DFT results

Within rev-vdW-DF2, SrCaRu2Ge2 (P4mm) is found to have a computed band gap of 0.0 eV.

Measurements on unstrained HfO2 (P21/c) find a volume of 11.53 Å³/atom (diffraction). Within DFT-PBEsol, o-hafnium(IV) oxide (Pca21) (-1% (001) biaxial strain) is found to have a mean atomic volume of 11 Å^3/atom.

Within r2SCAN+SOC, Ti2CoPb (F-43m) is found to have a magnetic moment per atom of 0.8 Bohr magnetons per atom.

W2CoIr3 (R-3m) (on the lattice of Nb2CoIr3) was studied in hybrid DFT (HSE06) (remark: without LO-TO splitting), where its top zone-centre optical mode equals 368 cm^-1.

Mg3BeS4 (R-3m) was studied in DFT (LDA), where its computed lowest direct band-gap energy E_dir equals 2.619 eV.

MoBiAs (Cmc21) was studied in PET-MAD-S 1.6 (machine-learned potential), where its bulk elastic modulus equals 115 GPa.

Within SevenNet-0+D3(BJ) (machine-learned potential), LiZrRuBi (F-43m) is found to have a lowest optical phonon frequency at Γ (imaginary shown as negative) of 105.4 cm^-1.

Au8SF6 (R-3) was studied in r2SCAN+D4, where its formation enthalpy equals -0.5 eV per atom.

NiLi7 (Fm-3m) was studied in DFT (LDA), where its N(E) within ~0.2 eV of EF equals 0.422 states/eV per atom.

Within SCAN+rVV10, Y2Pt2In (Immm) is found to have a formation enthalpy of -1.3 eV per atom.

Cs2La2SSe3 (P3m1) (+1.5% (0001) biaxial strain) was studied in PET-MAD-S 1.6 (machine-learned potential), where its mean atomic volume equals 36 Å^3/atom.

Within DFT (r2SCAN), NaGeSb (P3m1) is found to have a computed lowest direct band-gap energy E_dir of 0.793 eV.